DFT results

When rhombohedral yttrium orthoaluminate [#167] (-2% isotropic strain within the (0001) plane) is calculated with PBE, the calculated smallest direct gap is 5.199 eV.
We ran PBE on orthorhombic indium aluminum phosphide InAl₂P₃ [#44] and found that its calculated smallest direct gap is 1.689 eV.
When hexagonal lanthanum(III) bromide (+2.4% (0001) biaxial strain, out-of-plane dimension fixed) is calculated with PBEsol, the calculated smallest direct gap is 3.181 eV. In experiments on unstrained LaBr3 (P63/m), the band gap is 5.3 eV.
We ran HSE06@PBE on trigonal ordered Ga₀.₅Al₀.₅As [#156] and found that its calculated smallest direct gap is 1.284 eV.
When cubic perovskite CsCaF3 [Pm-3m] is calculated with r2SCAN0, the calculated smallest direct gap is 10.58 eV.
We ran PBE0@PBE on monoclinic ordered MoS₀.₂₅Te₁.₇₅ [#6] (shear strain of +2.4% between the [100] and [001] directions) and found that its calculated smallest direct gap is 1.832 eV.
When Rb2ClBr [P4/mmm] (+1.5% biaxial strain in the (001) plane) is calculated with PBEsol, the calculated smallest direct gap is 3.979 eV.
We ran r2SCAN on B1 sodium iodide and found that its calculated smallest direct gap is 4.470 eV. As measured, NaI (Fm-3m) has a band gap of 5.86 eV.
When trigonal lithium hexafluorozirconate is calculated with GW (G0W0@PBE), the calculated smallest direct gap is 11.05 eV.
When monoclinic ordered PbS₀.₈₇₅Se₀.₁₂₅ [#10] (-0.75% isotropic strain within the (001) plane) is calculated with HSE06, the calculated smallest direct gap is 0.808 eV.
We ran HSE06 on alpha-PbO2-type stannic oxide [#60] and found that its calculated smallest direct gap is 3.046 eV. Experimentally, SnO2 (Pbcn) has a band gap of 3.74 eV (film, optical transmission).
When a 2D sheet of BiSbSTe₂ is calculated with PBE, the calculated smallest direct gap is 1.270 eV.